Computed values

rhombohedral Ag6 Cr7 O14 (space group No. 148); PBE+U; magnetic moment per atom: 0.7 Bohr magnetons per atom
WAl12 (space group Im-3); r2SCAN; electronic DOS in a window of about ±0.4 eV centered on the Fermi energy: 0.302 states/eV per atom
rhombohedral ordered K0.5Li0.5NbO3 (space group No. 146); SevenNet-0 (machine-learned potential); lowest ω_opt(Γ) (< 0 if imaginary): 41.99 cm-1
SiSn (space group Amm2); r2SCAN (remark: doubtful); electronic DOS in a window of about ±0.2 eV centered on the Fermi energy: 0.048 states/eV per atom
ZnTe (space group F-43m); PBEsol; average volume per atom: 28 A^3/atom; vs experiment: volume 28.08 Å³/atom (diffraction)
monoclinic Bi1 O4 P1 Ta2 Te4 (space group No. 8); PW91 (remark: doubtful: it includes the strain energy of another functional's geometry); formation energy: -1.1 eV/atom
tetragonal C1 Hf1 N1 Ti1 (space group No. 123); MACE-MPA-0 (machine-learned potential) (remark: without LO-TO splitting); highest-frequency Γ mode without LO–TO splitting: 558 cm-1
trigonal Cl1 N1 Pb1 Zn1 (space group No. 156); PBE+D3(BJ); electron band mass: 0.34 m_0